WC predicts that a 2D form of PbCl2 (strained +4.5% along both in-plane axes) has an E_vac − E_VBM of 7.2 eV. DFT-r2SCAN gives hexagonal Cr3Mg2O8 [P6_3mc, no. 186] a net magnetic moment μ of 0.5 μB/atom. DFT-PBEsol predicts that orthorhombic Ta2O5 [Pmmn, no. 59] (+1% (100) biaxial strain) has an electron effective mass m* of 0.45 m₀. DFT-PBE predicts that tetragonal SnTiBa2O6 [P4/mmm, no. 123] ([001] axis strained uniaxially by +2.4%) has an electron effective mass m* of 0.29 m₀. GW (G0W0@PBE) gives AlN a computed direct band gap of 5.776 eV. As measured, AlN (P63mc) has a band gap of 6.2 eV (adamantine, 300 K). DFT-PBEsol predicts that triclinic AlGaB2N4 [P1, no. 1] (P1-ordered, unlike-pair fraction 54%) has a ΔE relative to the Cm ordered structure (54% unlike pairs) of -45.78 meV per atom. DFT-r2SCAN predicts that hcp La [P6_3/mmc, no. 194] has an electronic density of states near the Fermi level (within about 0.2 eV) of 1.874 states/eV per atom and an average band velocity magnitude at EF of 3.590 10⁵ m/s. PET-OMAD-S (machine-learned potential) gives monoclinic InSc4GaN6 [C2/m, no. 12] (remark: without LO-TO splitting) a highest phonon wavenumber at q = 0 (without LO–TO splitting) of 621 1/cm. PET-OMat-S (machine-learned potential) predicts that W2Co2CuAl3 [Pmmm] (-1.5% biaxial strain in the (100) plane) (remark: doubtful: it relaxed to a cell whose proportions differ from the given one's by over 8%) has an average volume per atom of 13 Å³ per atom. PET-MAD-S 1.6 (machine-learned potential) gives trigonal NbSi3C4 [P3m1, no. 156] a GH of 124.2 GPa, a polycrystalline Young's modulus (Hill) of 310.4 GPa, an elastic stiffness constant C11 of 411.9 GPa, an elastic stiffness constant C12 of 98.94 GPa, an elastic stiffness constant C13 of 96.03 GPa and an elastic stiffness constant C33 of 457.8 GPa. DFT-PBE gives GeSiO4 [C2221] a lattice constant a of 7.180 Å, a length of lattice vector b of 7.189 Å, a c of 7.113 Å, a mass per unit volume of 2.979 g/cm^3 and a ⟨dNN⟩ of 1.655 Å. MACE-MPA-0 (machine-learned potential) predicts that InTlS2-III [P6_3/mmc, no. 194] has an average volume per atom of 25 Å³ per atom. As measured, InTlS2 (P63/mmc) has a volume of 23.63 Å³/atom (diffraction). RPBE gives rhombohedral GaIn2ScO6 [R3, no. 146] an electron effective mass m* of 0.29 m₀. PBE+D3(BJ) predicts that trigonal In4Se3S [P3m1, no. 156] has a ΔHf of -0.5 eV atom⁻¹. r2SCAN+D3(BJ) predicts that YSc2Ga2N5 [Imm2] (+1.6% uniaxial strain along [001]) has an electron effective mass m* of 0.36 m₀. PBE+U predicts that monoclinic Cr9Na2O19 [C2/m, no. 12] has a maximum local spin moment of 2.620 μ_B. DFT-PBEsol predicts that monoclinic Cd3SnSe2Te2 [C2/m, no. 12] (+2% (001) biaxial strain) has a maximum first-shell bond length around tin of 3.102 Å and a strain perpendicular to the (001) plane of -1.525 %. DFT-PBEsol predicts that tetragonal FeS [P4/nmm, no. 129] (remark: not the ground state; doubtful: it relaxed to a cell whose proportions differ from the given one's by over 8%) has an electronic density of states near the Fermi level (within about 0.2 eV) of 1.037 states/eV per atom, an average band velocity magnitude at EF of 2.684 10⁵ m/s, a spin polarisation of the electronic states near the Fermi level of -40.97 % and a maximum local spin moment of 1.160 μ_B. As measured, FeS (hexagonal) has an ordered moment of 4 μB (for Fe, neutron diffraction). DFT-PBEsol gives tetragonal TiCrN2 [P4/mmm, no. 123] ([001] axis strained uniaxially by +1.2%) a computed energy gap of 0.0 eV. MS2 gives a sheet of HfZrAs2Br2 (remark: doubtful) an electronic density of states near the Fermi level (within about 0.2 eV) of 0.185 states/eV per atom. PBE+U gives orthorhombic V2Ni2MnO8 [Cmce, no. 64] an average volume per atom of 12 Å³ per atom. DFT-PBE predicts that cubic Ti2SrBaO6 [Fm-3m, no. 225] has a lattice constant a of 7.970 Å, a mass per unit volume of 5.468 g/cm^3 and a ⟨dNN⟩ of 2.157 Å. r2SCAN+rVV10 predicts that hexagonal GaInTe2 [P6_3mc, no. 186] has a computed energy gap of 0.5 eV. SevenNet-0 (machine-learned potential) predicts that rhombohedral NbTaLi2O6 [R-3, no. 148] ([1-100] axis strained uniaxially by -1%) has a strain energy Es of 0.624 meV per atom and a uniaxial stress (tension positive) of -1.819 GPa.